{"compound": "Y2FeIr5B2", "space_group": "P4/mbm, No. 127", "system": "(101) slab", "method": "r2SCAN", "workfunction [eV]": 3.47}
{"compound": "K4Mg2OSe3", "space_group": "Cm, No. 8", "system": "(10-1) slab", "method": "r2SCAN", "specific surface energy [J m-2]": 0.29}
{"compound": "Cs2ZnHfS4", "space_group": "Fddd, No. 70", "method": "r2SCAN+rVV10", "E_form [eV per atom]": -1.53}
{"compound": "SrRu2Ge2", "space_group": "I4/mmm, No. 139", "method": "r2SCAN", "average vacancy-set energy [eV]": 2.41}
{"compound": "quartz (silicon(IV) oxide)", "space_group": "P3121, No. 152", "lab value": "volume 13.03 Å³/atom (diffraction)", "method": "r2SCAN", "atomic volume [Å³/atom]": 12.7}
{"compound": "TlAgMgCdSe4", "space_group": "P-42c, No. 112", "method": "r2SCAN", "atomic volume [Å³/atom]": 28.4}
{"compound": "InGa3N4", "space_group": "P-43m", "method": "G0W0 from r2SCAN (with r2SCAN's spin-orbit coupling added)", "calculated lowest direct G₀W₀ quasiparticle gap including SOC [eV]": 2.29, "calculated offset of the smallest direct gap above the band gap in G0W0 with SOC [eV]": 0.00}
{"compound": "Zr2Cu2As3", "space_group": "P63/mmc, No. 194", "system": "(0001) slab", "method": "r2SCAN", "specific surface energy [J m-2]": 0.63}
{"compound": "BaRuO4", "space_group": "P21/c, No. 14", "method": "r2SCAN", "magnetic moment per atom [Bohr magnetons per atom]": 0.00}
{"compound": "MoTeO6", "space_group": "R-3", "system": "neutral O vacancy", "method": "r2SCAN", "vacancy-induced change in total magnetic moment [μB]": 0.00}
{"compound": "Ti5Nb4Pt6B18", "space_group": "P-3m1", "method": "r2SCAN", "E_form [eV per atom]": -0.79}
{"compound": "dimolybdenum boride (Mo2B)", "space_group": "P63/mmc, No. 194", "lab value": "Mo2B (I4/mcm): volume 12.15 Å³/atom (diffraction)", "method": "r2SCAN", "atomic volume [Å³/atom]": 13.0}
{"compound": "RbLa2O2", "space_group": "I4/mmm", "method": "r2SCAN+rVV10", "density [g cm⁻³]": 3.61, "E_compound − E_competing phases [meV/atom]": 119, "cohesive energy Ec [eV per atom]": 5.38, "DOS at EF [per eV per atom]": 0.30}
{"compound": "LiFeIr3Al", "space_group": "P-6, No. 174", "system": "(11-21) slab", "method": "r2SCAN", "specific surface energy [J m-2]": 2.14}
{"compound": "sodium metabismuthate (NaBiO3)", "space_group": "Pnma, No. 62", "lab value": "NaBiO3 (R-3): band gap 2.6 eV", "method": "HSE06", "calculated band-gap energy [eV]": 1.48}
{"compound": "HgSbTeF7", "space_group": "P-1, No. 2", "method": "r2SCAN+rVV10", "remark": "with spin-orbit coupling", "E_compound − E_competing phases [meV/atom]": 77}
{"compound": "Sm5NiBi2", "space_group": "Pbam, No. 55", "system": "(210) slab, NSP calculation", "method": "r2SCAN", "specific surface energy [J m-2]": 0.92}
{"compound": "La2BeB7", "space_group": "Pmc21", "system": "(011) surface", "method": "r2SCAN", "specific surface energy [J m-2]": 1.99}
{"compound": "SrCoAl4", "space_group": "P6/mmm", "method": "r2SCAN", "K0 [GPa]": 60}
{"compound": "BaCuInS3", "space_group": "Cmcm, No. 63", "method": "r2SCAN+rVV10", "modulus of rigidity (G) [GPa]": 28, "Young's modulus [GPa]": 73}
{"compound": "W3NiGa2C", "space_group": "Fd-3m", "system": "(311) surface, no spin", "method": "PBEsol", "specific surface energy [J m-2]": 2.55}
{"compound": "Ba6Ga12O23(O2)", "space_group": "C2, No. 5", "method": "HSE06", "calculated band-gap energy [eV]": 4.80}
{"compound": "PoTe2", "space_group": "P-3m1", "method": "r2SCAN+D4", "modulus of rigidity (G) [GPa]": 14, "Young's modulus [GPa]": 36}
{"compound": "Sc3HfZrCN4", "space_group": "R3m", "system": "dilute Cu solute", "method": "r2SCAN", "ΔH_sol(Cu) [eV]": 3.02, "copper solution energy E_sol at saturation [eV]": 3.02, "V(cell with one Cu solute) − V(pristine cell) [Å3]": 0.9, "enthalpy of solution at saturation relative to that from the pure element [eV]": 0.00}